First-principles data

Task: estimate the PBEsol result for La2PdCu (P4/mmm).
Answer: E_form -0.38 eV/atom

Task: estimate the r2SCAN+rVV10 result for Ge1 S3 Se3 Zr2 (P3m1).
Answer: lowest ω_opt(Γ) (< 0 if imaginary) 22.42 cm-1

Q: What does rVV10 give for Pd3 Se5 Te1 (P3m1)?
A: The mean density of states in a window of roughly ±0.2 eV centred on E_F is 0.479 states/eV per atom, the G_Hill is 21.17 GPa, the modulus of elasticity (Hill average) is 57.09 GPa, the c11 is 120.7 GPa, the c12 is 52.60 GPa and the c13 is 43.91 GPa.

Task: estimate the HSE12s result for In1 Rh1 Te2 (R-3m).
Answer: mean density of states in a window of roughly ±0.2 eV centred on E_F 0.453 states/eV per atom and mean Fermi speed 5.678 10⁵ m/s

Task: estimate the PBEsol result for YZrSnC (P-3m1).
Answer: c33 201.7 GPa, c44 66.27 GPa, Poisson's ratio (Hill) 0.241, speed of sound (longitudinal, polycrystalline) 5.460 km/s, transverse acoustic velocity v_T in polycrystalline form 3.190 km/s and θ_D from elastic constants 391.3 K

Q: What does PBEsol give for Au1 H2 Li1 (R-3m) (+1.5% [0001] uniaxial strain)?
A: The strain energy is 0.655 meV/atom and the axial stress under uniaxial loading (tensile positive) is 1.393 GPa.

Task: estimate the mBEEF result for β1-Cu3Al (Fm-3m) (+1% [001] uniaxial strain) (remark: doubtful: the k-mesh, or the interpolation on it, may be too coarse).
Answer: strain energy 0.176 meV/atom and axial stress under uniaxial loading (tensile positive) -0.013 GPa

Task: estimate the r2SCAN result for Ni1 Pd4 (I4/mmm).
Answer: lowest ω_opt(Γ) (< 0 if imaginary) 71.24 cm-1

Q: What does SevenNet-l3i5+D3(BJ) (machine-learned potential) give for Bi1 Na2 O6 Ta1 (R3) (remark: without LO-TO splitting)?
A: The highest optical phonon frequency at Γ is 808 cm-1.

Q: What does PBEsol give for ZnAl2Se4 (P-42m)?
A: The lowest ω_opt(Γ) (< 0 if imaginary) is 80.63 cm-1, the lattice thermal conductivity at 300 K, averaged over x, y and z is 9.528 W/m·K, the lattice contribution to the thermal conductivity normal to the c axis at 300 K is 10.36 W/m·K, the lattice thermal conductivity parallel to c (300 K) is 7.857 W/m·K and the isotropic average of the lattice thermal conductivity tensor at 300 K in the absence of isotopic disorder is 9.983 W/m·K.

Task: estimate the r2SCAN result for Al2 In1 Sb3 (Pmn2_1).
Answer: E_form -0.24 eV/atom

Q: What does PET-OMat-S (machine-learned potential) give for Cr1 N1 Sc1 V2 (P4/mmm)?
A: The E_form is -0.35 eV/atom.

Task: estimate the PBEsol result for Rh9 Ta2 Ti1 (P-3m1).
Answer: bulk modulus K 283 GPa

Experimentally, Cu2 In1 (η, P63/mmc) has a formation enthalpy of -24 kJ/mol.
Q: What does optB88-vdW give for Cu2 In1 (I4/mmm)?
A: The E_form is 0.11 eV/atom.

Q: What does r2SCAN give for Ag2 As1 Li1 Se4 (I-4)?
A: The E_form is -0.35 eV/atom.

Task: estimate the PBEsol result for ordered CaSi1.5Ge0.5O5 (P-1).
Answer: static ε_r 10.8

Q: What does PBEsol give for Li3 Nb1 O4 (I-42m)?
A: The G_Hill is 31.49 GPa, the modulus of elasticity (Hill average) is 80.92 GPa, the c11 is 85.35 GPa, the c12 is 51.55 GPa and the c13 is 51.59 GPa.

Q: What does HSE06 give for In2 La3 (Immm) (-3.6% biaxial strain parallel to (010))?
A: The lowest ω_opt(Γ) (< 0 if imaginary) is -33.53 cm-1.

Q: What does rev-vdW-DF2 give for Cd2 Mg3 Te6 Zn1 (P-4m2)?
A: The electron band mass is 0.09 m0.

Task: estimate the PET-OMAD-S (machine-learned potential) result for ordered MgSnSe1.5Te0.5 (Cm).
Answer: E_form -0.74 eV/atom

Q: What does PBEsol give for Cs2Ag2ZrS3Se (P1)?
A: The G_Hill is 14.99 GPa, the modulus of elasticity (Hill average) is 37.78 GPa, the Poisson's ratio (Hill) is 0.260, the speed of sound (longitudinal, polycrystalline) is 3.093 km/s and the transverse acoustic velocity v_T in polycrystalline form is 1.761 km/s.

Task: estimate the HSE06 result for K2 Li2 O4 Pt1 (C2/m) (+0.5% [001] uniaxial strain).
Answer: theoretical lowest direct bandgap 3.317 eV, strain energy 0.088 meV/atom and axial stress under uniaxial loading (tensile positive) 0.462 GPa

Task: estimate the HSE06 result for Al1 B1 In2 Sb4 (Pm) (remark: doubtful: it includes the strain energy of another functional's geometry).
Answer: E_form 0.10 eV/atom

Experimentally, S1 Sn1 (Pnma) at ambient pressure has a volume of 24.54 Å³/atom (diffraction).
Task: estimate the rev-vdW-DF2 result for S1 Sn1 (Cmc2_1) (at 1 GPa).
Answer: atomic volume 23.9 Å³ per atom

Task: estimate the r2SCAN result for F5 K4 Tl1 (I4).
Answer: atomic volume 19.4 Å³ per atom

Task: estimate the r2SCAN+SOC result for Zr6IrPd (I4/mmm).
Answer: E_form -0.44 eV/atom

Task: estimate the PBEsol result for ZrPdCuSn (F-43m).
Answer: bulk modulus K 148 GPa

Task: estimate the HISS result for PdAl (R-3m).
Answer: mean density of states in a window of roughly ±0.4 eV centred on E_F 0.251 states/eV per atom and highest zone-center phonon frequency of the computed cell 275.1 cm-1

Q: What does TPSS give for ordered Ti0.5Hf0.5Ga0.5Al0.5 (Pmmm) (at the lattice parameters of TiNbGaAl)?
A: The mean density of states in a window of roughly ±0.2 eV centred on E_F is 0.666 states/eV per atom and the mean Fermi speed is 4.741 10⁵ m/s.

Q: What does rMS-RPBEl give for D03 Fe3Ga (Fm-3m)?
A: The net magnetization is 1.74 μB per atom.

Q: What does DD-r2SCANH give for O2 Pt3 S4 (R3)?
A: The theoretical energy band gap is 1.46 eV.

Task: estimate the r2SCAN result for ordered Na0.5Rb0.5BiO2 (C2).
Answer: atomic volume 20.2 Å³ per atom